First-principles data

GaP (space group F-43m, No. 216), on the lattice of GaAs | MACE-MPA-0 (machine-learned potential) (remark: without LO-TO splitting) | highest zone-center phonon frequency 285 cm-1; vs measured: unstrained GaP (zinc blende, F-43m): highest zone-centre phonon 367 cm⁻¹ (Raman spectroscopy)
B2 NiMn, +2% biaxial strain in the (001) plane | PBE (remark: doubtful) | energy relative to the unstrained cell 2.943 meV/atom
PbVO2Se (space group P4/mmm, No. 123) | PET-OMat-S (machine-learned potential) | volume 16.6 Å³/atom
SnGe4SeTe4 (space group Cm, No. 8), +2% biaxial strain in the (010) plane, other dimensions held | r2SCAN | hole mass (harmonic mean over directions) 0.234 m_e | energy relative to the unstrained cell 4.697 meV/atom | mean in-plane stress, positive in tension 1.374 GPa
defect chalcopyrite HgIn2Se4, +0.75% biaxial strain in the (001) plane | PBE | volume 30.8 Å³/atom; vs measured: unstrained HgIn2Se4 (I-4): volume 28.00 Å³/atom (diffraction)
SrIn2Ag (space group P4/mmm) | PBEsol (remark: without LO-TO splitting) | highest zone-center phonon frequency 136 cm-1
HfZrNi2Al2 (space group Amm2, No. 38), -2% biaxial strain in the (001) plane | PBEsol | volume 15.0 Å³/atom
Cd3HgZn2Se6 (space group Cm, No. 8) | PBE (remark: doubtful: the gap is so narrow that the bands may be inverted) | hole mass (harmonic mean over directions) 0.108 m_e
Ag2CuSn (space group Pmm2), +2% biaxial strain in the (010) plane | PBE | density of states within about 0.2 eV of the Fermi level 0.288 states/eV per atom | mean in-plane stress, positive in tension 2.310 GPa
AlBNAs (space group P-6m2), on the lattice of AlBNP | r2SCAN+D3(BJ) | mean distance to the nearest neighbour 1.819 Å | mean distance from the As site to its 3 nearest neighbours 1.819 Å
GaSbSeTe2 (space group Imm2) | PBEsol | formation energy -0.12 eV/atom
Cr2HfZrN4 (space group Cmmm, No. 65), -4.5% biaxial strain in the (001) plane | PBE | lattice constant a 5.986 Å | lattice constant b 8.381 Å | lattice constant c 3.216 Å | density 8.845 g/cm³ | mean distance to the nearest neighbour 2.093 Å | shortest distance from Zr to its first shell of neighbours 2.106 Å
IrCoNiAl (space group F-43m, No. 216) | PBE | density of states within about 0.2 eV of the Fermi level 0.765 states/eV per atom | mean Fermi velocity 2.549 10⁵ m/s | largest spin moment on one atom 1.326 μB | Drude plasma energy (mean over directions) 4.414 eV | resistivity times mean free path, ρλ (mean over directions) 11.41 10⁻¹⁶ Ω m²
SnHgSeTe, sheet | r2SCAN (remark: doubtful) | electron affinity 4.51 eV
Ba3Ru2O7 (space group I4/mmm, No. 139) | MACE-MPA-0 (machine-learned potential) | shear modulus (Hill average) 46.91 GPa | Young's modulus (Hill average) 123.5 GPa | elastic constant C11 157.5 GPa | elastic constant C12 80.04 GPa | elastic constant C13 87.17 GPa | elastic constant C33 186.8 GPa
TaNbHf3Mn (space group R3m) | PW91 | density of states within about 0.2 eV of the Fermi level 0.806 states/eV per atom
HfZrSn4S12, 2D sheet | PBE0@PBE | electron affinity 5.03 eV
Hf2SSe3 (space group P3m1) | rev-vdW-DF2 | hole mass (harmonic mean over directions) 0.263 m_e | shear modulus (Hill average) 25.37 GPa | Young's modulus (Hill average) 62.08 GPa | elastic constant C11 128.6 GPa | elastic constant C12 25.87 GPa
Y3BiO4Se2 (space group Amm2, No. 38), +1% biaxial strain in the (010) plane | revPBE | mean electron effective mass 0.96 m_e
clinopyroxene MgGeO3 | PBEsol+D3(BJ) | mean electron effective mass 0.34 m_e
Pt2SSe3, sheet, -2% biaxial strain in its plane | PET-OMAD-S (machine-learned potential) | energy relative to the unstrained cell 7.524 meV/atom | mean in-plane stress, positive in tension -1.608 N/m
antiperovskite Na3OCl, -2% biaxial strain in the (111) plane | PBEsol+D3(BJ) | volume 16.7 Å³/atom; vs measured: unstrained Na3OCl (Pm-3m): volume 18.18 Å³/atom (diffraction)
TiSiC2 (space group P3m1, No. 156) | PBE | hole mass (harmonic mean over directions) 0.703 m_e | shear modulus (Hill average) 82.36 GPa | Young's modulus (Hill average) 214.7 GPa | elastic constant C11 334.9 GPa | elastic constant C12 104.3 GPa
3R-MoS2 (space group R3m) | rev-vdW-DF2 | volume 17.8 Å³/atom; vs measured: volume 17.61 Å³/atom (diffraction)